crystal & space group & system & theory & remark & result & experiment \\
\hline
Al8 Fe4 Y1 & I4/mmm, No. 139 & - & DFT (r2SCAN) & - & largest local moment 2.01 μ_B; μ$_{0M}$ 0.43 T; magnitude of the spin polarisation P at the Fermi energy 45 %; E(lowest non-FM order) − E(FM) 5 meV per magnetic atom & - \\
K$_{2}$Se$_{2}$ (potassium diselenide) & P$\bar{6}$2m, No. 189 & - & r2SCAN+rVV10 & - & density ρ 2.90 g/cc; signed distance to the hull of all other phases (positive above) -20 meV per atom; cohesive energy E$_{c}$ 2.92 eV per atom & - \\
Bi2 Sr2 Te5 & P$\bar{3}$m1, No. 164 & - & hybrid DFT (HSE06) & - & theoretical E$_{g}$^dir 1.01 eV; theoretical band gap with SOC 0.00 eV & - \\
Ni4Nb2O9 & Pbcn & - & DFT (PBEsol) & - & largest local moment 1.39 μ_B; μ$_{0M}$ 0.00 T; E(lowest non-FM order) − E(FM) -63 meV per magnetic atom & - \\
Au2 Ba3 & R$\bar{3}$, No. 148 & - & DFT (r2SCAN) & - & density ρ 7.00 g/cc; signed distance to the hull of all other phases (positive above) -2 meV per atom; cohesive energy E$_{c}$ 3.24 eV per atom; DOS(E$_{F}$) 0.84 per eV per atom & - \\
I1 Sb2 Te1 & R$\bar{3}$m, No. 166 & - & r2SCAN+rVV10 & - & heat of formation -0.18 eV per atom & - \\
Rb1 Sc1 Se2 & R$\bar{3}$m, No. 166 & - & r2SCAN+rVV10 & - & net magnetic moment μ 0.00 μB/atom & - \\
zircon-type holmium chromate & - & - & r2SCAN+U & - & bulk modulus 146 GPa & - \\
Co2 Ge2 Pr1 & I4/mmm, No. 139 & NSP calculation & DFT (r2SCAN) & 4f levels left out & theoretical band gap 0.00 eV & - \\
Cu1 Hg2 In1 Se4 & I$\bar{4}$2m, No. 121 & - & HSE06+D3 & - & heat of formation -0.40 eV per atom & - \\
scheelite-type sodium bismuth tungstate & I$\bar{4}$, No. 82 & - & HSE06+D3 & - & theoretical E$_{g}$^dir 4.72 eV; theoretical band gap with SOC 3.63 eV; density ρ 7.82 g/cc; signed distance to the hull of all other phases (positive above) -5 meV per atom & NaBiW2O8 (alloy, I41/a): band gap 3.6 eV (10 K, optical transmission), band gap 3.47 eV (optical absorption) \\
half-Heusler MnPtSn & F-43m & neutral Pt vacancy, Pt-rich & DFT (r2SCAN) & - & formation enthalpy 2.51 eV & - \\
In2 Li1 Rh1 & Fm$\bar{3}$m, No. 225 & - & DFT (r2SCAN) & - & heat of formation -0.50 eV per atom & - \\
wurtzite indium arsenide & P6$_{3}$mc, No. 186 & Na at an interstitial site (Na$_{i}$) & a hydrogen-like model (on r2SCAN+rVV10's band mass) & a hydrogen-like estimate & donor ionization energy 0.00 eV; depth of the defect's deepest level from the nearer band edge 0.00 eV & - \\
Al4 Ca1 Y1 & F$\bar{4}$3m, No. 216 & - & DFT (r2SCAN) & - & net magnetic moment μ 0.00 μB/atom & - \\
Br1 Ga1 Te1 & Pnnm, No. 58 & - & r2SCAN+rVV10 & - & V/N 30.8 Å^3/atom & - \\